DFT results

DFT (LDA) predicts that a neutral Ti vacancy (site 1 of 2) in HfTiSi2 (space group Pmc21) (32-atom cell) has an electronic density of states near the Fermi level (within about 0.4 eV) of 0.421 states/eV per atom.
In the lab, Ir (Fm-3m) shows a product of resistivity and mean free path of 3.8 10⁻¹⁶ Ω m² (film, 295 K, by Fuchs' model, Fuchs-Sondheimer fit of resistivity against thickness). DFT-PBEsol gives Ir an electronic density of states near the Fermi level (within about 0.4 eV) of 0.942 states/eV per atom, an isotropically averaged Drude plasma energy of 10.69 eV and a mean ρ_0 × λ over crystal directions of 3.680 10⁻¹⁶ Ω m².